DFT results

formula, space group, case, experiment, theory, remark, result
Mg3CdZn2S6, Pm, -, -, HSE06@PBE, -, computed smallest direct gap 3.218 eV
ordered Hf0.75Ti0.25O2, P-4m2, in the unit cell of Hf3ZrO8, -, revPBE, -, computed smallest direct gap 2.237 eV
ZrMoS5, Pm, at 4 GPa, -, LDA, -, volume 20 Å³ per atom
AsSb3, Cm, -1% isotropic strain within the (100) plane, -, rVV10, -, density of states within about 0.2 eV of the Fermi level 0.119 states/eV per atom
Eu3GaO, Pm-3m, uniaxially strained by -1.5% along [111], -, PBE, -, volume 24 Å³ per atom
CdZnSc4O8, F-43m, +1.5% shear strain between [110] and [001], -, GLLB-SC, -, computed smallest direct gap 5.546 eV
TaV3O8, Amm2, +1% uniaxial strain along [010], -, MACE-MPA-0 (machine-learned potential), -, "energy relative to the unstrained cell 0.488 meV/atom; uniaxial stress, positive in tension 1.204 GPa"
Ba5V3Cr2O15, Cm, -, -, PBE+U, -, volume 14 Å³ per atom
Sn2GeSi5, Pm, -, -, LDA, -, elastic Debye temperature 368.2 K
pyrolusite (MnO2), -, -1.2% isotropic strain within the (001) plane, -, PW91, doubtful: it includes the strain energy of another functional's geometry, energy relative to the unstrained cell 12.49 meV/atom
WSeTe, -, "2D sheet, uniaxial strain of +1.5% parallel to the shortest primitive vector", -, CHGNet 0.3.0 (machine-learned potential), -, "energy relative to the unstrained cell 1.289 meV/atom; uniaxial stress, positive in tension 0.792 N/m"
FeO, Fm-3m, +1% isotropic strain within the (001) plane, "FeO (Fm-3m): ordered moment = 4.03 μB (for Fe, for the composition Fe₀.₉₉O, at 8 K, by neutron diffraction, on a powder)", PBEsol, -, "density of states within about 0.2 eV of the Fermi level 0.663 states/eV per atom; mean Fermi velocity 3.097 10⁵ m/s; spin polarisation near the Fermi level -93.60 %; largest spin moment on one atom 3.605 μB; energy relative to the unstrained cell 1.645 meV/atom; mean in-plane stress, positive in tension 2.871 GPa"
MnCoNi2, Pmmm, uniaxially strained by +0.75% along [010], -, PET-OMat-S (machine-learned potential), -, "energy relative to the unstrained cell 0.225 meV/atom; uniaxial stress, positive in tension 0.898 GPa"
RbMgHBr2, Pmmm, -, -, PBEsol, -, formation energy -1.2 eV per atom
PbCl2, -, 2D sheet, -, PBE, -, computed band gap 3.0 eV
Sn2Sb2O7, P2_1/c, -, -, MACE-MPA-0 (machine-learned potential), -, shear modulus (Hill average) 13.21 GPa; Young's modulus (Hill average) 34.96 GPa; Poisson's ratio (Hill average) 0.323; longitudinal speed of sound in a polycrystal 3.369 km/s; transverse speed of sound in a polycrystal 1.724 km/s; elastic Debye temperature 211.3 K
Li2AgHF2, P-3m1, -, -, WC, -, formation energy -1.5 eV per atom
HfZrPtP, P21/m, -, -, PBE, -, density 11.33 g/cm³; mean distance to the nearest neighbour 2.609 Å; lattice constant a 5.409 Å; lattice constant b 3.720 Å; lattice constant c 7.673 Å; β of the conventional cell 109.7 °
AgCrS2, R3m, spins alternating (0001) planes, AgCrS2 (R3m): volume = 18.11 Å³/atom (diffraction), PBEsol, -, volume 17 Å³ per atom
CdHgZn2S4, P3m1, -1% isotropic strain within the (10-10) plane, -, Stillinger-Weber (force field), without LO-TO splitting, highest zone-center phonon frequency 458 cm⁻¹
WTiS3Se, P3m1, -, -, r2SCAN, doubtful: it includes the strain energy of another functional's geometry, formation energy -1.0 eV per atom
GeSi13, R3m, -2% isotropic strain within the (0001) plane, -, PBE, -, strain normal to the (0001) plane 0.844 %
NbPt2, Immm, -, -, PBEsol, without LO-TO splitting, highest zone-center phonon frequency 199 cm⁻¹
SiZr2NbO8, P-4m2, -, -, LAK, -, density of states within about 0.4 eV of the Fermi level 0.223 states/eV per atom